We ran DFT (r2SCAN) on CePt3B (P4mm) and found that its G-modulus is 65.3 GPa, its E-modulus is 175 GPa, its Poisson's ratio is 0.34, its ρ is 14.9 g/cm^3, its B is 177 GPa and its A^U is 0.36. When it is measured, the bulk modulus is 155 GPa (synchrotron powder XRD in a diamond anvil cell with He).